Calculated properties

crystal, space group, case, theory, remark, volume [Å³ per atom], lab value
Co2Ge, Pnma, -1% biaxial strain in the (010) plane, GGA-PBEsol, -, 11.0, -
In4Sb3P, "P-43m, no. 215", +0.75% uniaxial deformation along [110], DFT-LDA, -, 31.2, -
SnSO4, Pnma, -, r2SCAN+rVV10, -, 13.8, volume 13.87 Å³/atom (diffraction)
MgZn3O4, "I-42m, no. 121", (001)-plane biaxial strain: +1.5%, rigid-ion Morse (force field), -, 11.8, -
α-silicon nitride, -, (10-10)-plane biaxial strain: +2.4%, GGA-PBE, -, 11.0, unstrained Si3N4 (P31c): volume 10.49 Å³/atom (diffraction)
BaZnAsF, "P4/nmm, no. 129", -, PET-MAD-S 1.6+D3(BJ) (machine-learned potential), -, 21.1, -
low quartz (silica), -, -, DFT-LDA, -, 11.4, volume 12.55 Å³/atom (diffraction)
MgCu3S4, "P4mm, no. 99", -, GGA-PBE, -, 19.1, -
Zr2CoAg, Amm2, -1.5% biaxial strain in the (010) plane, GGA-PBE, -, 18.5, -
GeSi2O6, "C2, no. 5", +2% uniaxial deformation along [001], PET-OMat-S (machine-learned potential), -, 13.8, -
NbCrN2, Pmm2, -1.2% uniaxial strain along [001], GGA-PBEsol, -, 9.2, -
high-temperature hexagonal cesium copper trichloride, -, under an applied pressure of 1 GPa, GGA-PBE, -, 26.6, CsCuCl3 (P6122) at ambient pressure: volume 26.94 Å³/atom (diffraction)
InGaAsP, "Cm, no. 8", (010)-plane biaxial strain: -1%, GGA-PBEsol, -, 23.7, -
YMn3Nb3Ge6, "P6mm, no. 183", -, r²SCAN, doubtful, 17.4, -
Ba3Ti3O8, "C2/m, no. 12", -, PET-OMat-S (machine-learned potential), -, 14.4, -
AuGaSSe, Cm, -1% biaxial strain in the (001) plane, r2SCAN+D3(BJ), -, 22.2, -